First-principles data

Crystal; Symmetry; Case; Theory; Remark; Computed energy band gap [eV]; measured
MnCdTe2; Cm; +3% uniaxial strain along [100], other dimensions held; GGA-PBE; -; 0.95; unstrained MnCdTe2 (alloy, F-43m): band gap 2.2 eV (293 K, optical absorption edge)
h-FeYO3; P6_3/mmc; +1.5% biaxial strain in the (0001) plane; LDA; not the ground state; 0.00; unstrained FeYO3 (Pnma): band gap 2.6 eV
Mn3FeP4; Pm; +1.5% biaxial strain in the (010) plane; AM05; -; 0.00; -
SbFeCTe; Pmn2_1; -; HSE06; -; 0.00; -
Tl2In2IClBr2; P4mm; -3.6% uniaxial strain along [110]; HSE06@PBE; -; 1.95; -
BiSbSe2Te; -; sheet, +2% biaxial strain in its plane; PBE0@PBE; -; 1.80; -
Mo2GeSi3; Amm2; -0.8% uniaxial strain along [100]; GGA-PBEsol; -; 0.00; -
PI3; R-3; -; HSE06@PBE; -; 2.65; -
WTaS4; P-6m2; +0.5% biaxial strain in the (0001) plane; LDA; -; 0.00; -
CrHf4N5; I4/m; -; LDA; -; 0.00; -
beta-AlGaO3; C2/m; +1.5% uniaxial strain along [010]; PBE0@PBE; -; 5.52; AlGaO3 (alloy, R-3c): band gap 6.45 eV (film, XPS energy-loss onset)
Cu2GaAlO4; P-3m1; +3.6% biaxial strain in the (10-10) plane; B3LYP; -; 2.88; unstrained CuAl0.5Ga0.5O2 (alloy, R-3m): band gap 2.84 eV (optical absorption)
Mo3ZrN4; P-3m1; at 9 GPa; r²SCAN; -; 0.00; -
Ga3InTe4; P3m1; +1% uniaxial strain along [1-100]; HSE06@PBE; -; 0.59; -
GaMo; Cmcm; -; optB88-vdW; -; 0.00; -
Ni2PdCo2Fe5; P4/mmm; at 4 GPa; GGA-PBE; -; 0.00; -
TaCu3Se2Te2; Cmm2; -; GGA-PBEsol; -; 1.11; -
NbSn2S6; P-3m1; on the lattice of VSn2S6; LDA; -; 0.00; -
Al2PAs; P-4m2; +2% uniaxial strain along [110], other dimensions held; GW (G0W0 from PBEsol); -; 2.01; -
LuNaS2; R-3m; -; HSE06@PBE; -; 3.41; -
GaIn3Se4; P3m1; +3.6% shear strain between [1-100] and [0001]; HSE06@PBE; -; 0.94; -
TaNa2O3; C2/m; -; rSCAN; -; 0.98; -
MoZrN2; R-3m; on the lattice of ZrTiN2; GGA-PBE; -; 0.00; -
AlInN2; P3m1; -; HSEsol; -; 1.90; Al0.5In0.5N (alloy, wurtzite, P63mc): optical gap 2.56 eV (film, sputtered on sapphire, degenerate n-type 10^20-10^21 cm-3, Burstein-Moss shifted)
wurtzite CuCl; P6_3mc; -; r²SCAN; -; 1.02; CuCl (F-43m): band gap 3.4 eV
CdMgS2; I-42d; -; LDA; -; 2.21; -
Pt2Sn2S4Te3Se; -; freestanding sheet; GGA-PBE; -; 0.00; -
Pb2Si3C5; Cm; -; GGA-PBE; -; 0.86; -
BaSrMnSnO6; P3m1; -; HSE06; -; 3.87; -
BiCuSCl2; Cmcm; -1% uniaxial strain along [010]; GGA-PBEsol; -; 0.55; unstrained BiCuSCl2 (Cmcm): band gap 1.44 eV (polycrystal, optical transmission)
C2Ge5Si5; P3m1; -; HSE06; doubtful: the step to a band edge, which was taken from another method's bands, may not hold here; 0.00; -
AlGa2PSb2; P3m1; +0.75% biaxial strain in the (0001) plane; r2SCAN+rVV10; -; 0.00; -